Within PET-OMat-S (machine-learned potential), Ti2S3O (Amm2) (+0.8% uniaxial strain along [010]) is found to have a cell volume per atom of 17.1 Å^3/atom.
Within DFT (r2SCAN), a 2D sheet of Mo1 Te4 V1 is found to have a WF of 4.96 eV.
Within DFT-LDA, silicon carbide (P-6m2) is found to have a cell volume per atom of 8.9 Å^3/atom. As measured, SiC (R3m) has a volume of 10.33 Å³/atom (diffraction).
Within DFT (PBE), ScInN2 (R-3m) (+1.5% uniaxial strain along [0001]) is found to have a cell parameter a of 3.274 Å, a lattice parameter c of 15.99 Å, a calculated density of 6.304 g/cc, a ⟨d_NN⟩ of 2.292 Å, a minimum distance from Sc to its nearest neighbors of 2.270 Å and a first-shell Sc bond distance (max.) of 2.270 Å.
Within PET-OMat-S (machine-learned potential), GST (Cm) is found to have a cell volume per atom of 32.3 Å^3/atom.
magnesium sulfide (P3m1) (ε_biax = +1% in the (0001) plane) was studied in DFT (r2SCAN), where its ε_s equals 6.4. When unstrained MgS (rock salt, Fm-3m) is measured, the static permittivity is 11.
Within DFT (r2SCAN), W3GeSi5 (Cm) is found to have a cell parameter a of 8.501 Å, a b of 3.231 Å, a lattice parameter c of 9.705 Å, a calculated density of 10.30 g/cc, a ⟨d_NN⟩ of 2.596 Å and a cell angle beta (conventional cell) of 112.3 °.
Hf2 N7 Ti2 Zr3 (C2/m) was studied in DFT (PBEsol), where its DOS near E_F (about ±0.4 eV) equals 0.366 states/eV per atom.
Hf2 Se4 Te2 Ti1 (P3m1) (ε_biax = +2.4% in the (0001) plane) was studied in r2SCAN+D3(BJ), where its (0001) out-of-plane strain equals -1.198 %.
potassium bromide (Fm-3m) (lattice fixed to that of KI) was studied in DFT (PBE), where its VRH Poisson's ratio equals 0.137, its speed of sound (longitudinal, polycrystalline) equals 2.125 km s⁻¹, its polycrystalline shear wave velocity equals 1.379 km s⁻¹ and its θ_D^el equals 125.4 K. Experiment gives unstrained KBr (Fm-3m) a longitudinal speed of sound of 3.08 km/s (298 K), a transverse speed of sound of 1.7 km/s (at 298 K) and a Debye temperature of 180 K (calorimetric, fit at T near theta/2). Experiment gives unstrained KBr (rock salt, Fm-3m) a Poisson's ratio of 0.276 (single crystal, 300 K, Hill average of single-crystal constants, ultrasonic pulse).
alpha-lithium aluminum hexahydride (ε = +3% along [0001], all other strain components zero) was studied in MS2, where its directional harmonic mean hole mass ⟨1/m_h*⟩⁻¹ equals 1.030 m_0.
fresnoite (Ba2TiSi2O8) (ε_biax = -2.25% in the (100) plane) was studied in rigid-ion Morse (force field), where its cell volume per atom equals 14.3 Å^3/atom. In experiments on unstrained Ba2TiSi2O8 (P4bm), the volume is 14.57 Å³/atom (diffraction).
Ge1 O4 Si1 (C2221) (uniaxial strain ∥ [001]: -1%) was studied in PET-OMat-S (machine-learned potential), where its cell volume per atom equals 15.2 Å^3/atom.
Within GFN1-xTB (tight binding), Ga6Al2P7As (P3m1) (+2.25% biaxial strain in the (0001) plane, other dimensions held) is found to have an E_strain of 11.24 meV atom⁻¹ and a mean in-plane stress σ_∥ (positive = tensile) of 3.393 GPa.
Within DFT (PBEsol), indium oxide (C2/m) (ε_biax = -1% in the (100) plane) is found to have an E_strain of 2.253 meV atom⁻¹ and a mean in-plane stress σ_∥ (positive = tensile) of -2.547 GPa.
Within rigid-ion Morse (force field), Mg1 O6 Sn2 Zn1 (R3) (under 8 GPa pressure) is found to have a cell volume per atom of 10.8 Å^3/atom.
Within DFT (PBE), Cd2 S1 Se1 (R3m) (+1.5% equibiaxial strain in (0001), other strain components zero) is found to have a ⟨d_NN⟩ of 2.629 Å, a minimum distance from Cd to its nearest neighbors of 2.586 Å and a first-shell Cd bond distance (max.) of 2.703 Å.
CdMnS2 (I-42d) was studied in DFT (PBE), where its calculated density equals 4.117 g/cc, its ⟨d_NN⟩ equals 2.433 Å, its cell parameter a equals 5.742 Å, its lattice parameter c equals 11.33 Å and its S-site bond length averaged over the 4 nearest neighbours equals 2.478 Å.
Within DFT (PBE), Hf2 Ni1 (Fm-3m) (remark: without LO-TO splitting) is found to have an ω_max(Γ) of 189 1/cm.
Within DFT (PBEsol), In4 N1 P1 Sb2 (R3m) is found to have a DOS near E_F (about ±0.2 eV) of 0.196 states/eV per atom.
Ca1 O2 Zn1 (P3m1) (ε_biax = -4.5% in the (11-20) plane) was studied in hybrid DFT (HSE06), where its theoretical lowest direct bandgap equals 3.239 eV.
Within PET-MAD-S 1.6 (machine-learned potential), CsCl-type cesium bromide is found to have a cell volume per atom of 40.4 Å^3/atom.
Within PBE+D3(BJ), Pt1 S4 Zr1 (P3m1) is found to have a formation energy of -1.04 eV atom⁻¹.
Within hybrid DFT (HSE06), zinc-blende aluminum nitride (ε_biax = -1.6% in the (001) plane) is found to have a theoretical energy gap of 4.46 eV. In the lab, unstrained AlN (zincblende, F-43m) shows a band gap of 5.4 eV (0 K).